DFT results

monoclinic ordered Ga0.4Al0.6N in C2/m, No. 12, neutral Al-site vacancy (site 2 of 2), 40-atom supercell / GAM / calculated widest DOS gap near the Fermi level EF 2.741 eV / calculated HOMO-LUMO energy gap ΔEHL 0.000 eV; vs measured: Ga0.4Al0.6N (alloy, wurtzite, P63mc): band gap 4.72 eV (film, 295 K, optical transmission)
NiWO4 in P2/c, In substituting for Ni, 1 in 4 / r²SCAN+rVV10 (remark: not the ground state) / calculated widest DOS gap near the Fermi level EF 1.650 eV / calculated HOMO-LUMO energy gap ΔEHL 0.000 eV; vs measured: NiWO4 (P2/c): optical gap 3.0 eV (from a Tauc plot that assumes an indirect gap, at room temperature, by optical absorption, on a platelet of compacted powder)
rhombohedral K2ScTlCl6 in R3, No. 146, Sr at the K position (site 1 of 2), 1 out of 8 / HSE06 hybrid DFT / calculated widest DOS gap near the Fermi level EF 4.424 eV / calculated HOMO-LUMO energy gap ΔEHL 0.000 eV / total spin magnetic moment of the cell 1 μ_B / maximum atom-resolved spin moment 0.233 μ_B
tetragonal Sr3SiO5 in I4/mcm, No. 140 / r2SCAN meta-GGA / calculated widest DOS gap near the Fermi level EF 4.653 eV / calculated HOMO-LUMO energy gap ΔEHL 4.653 eV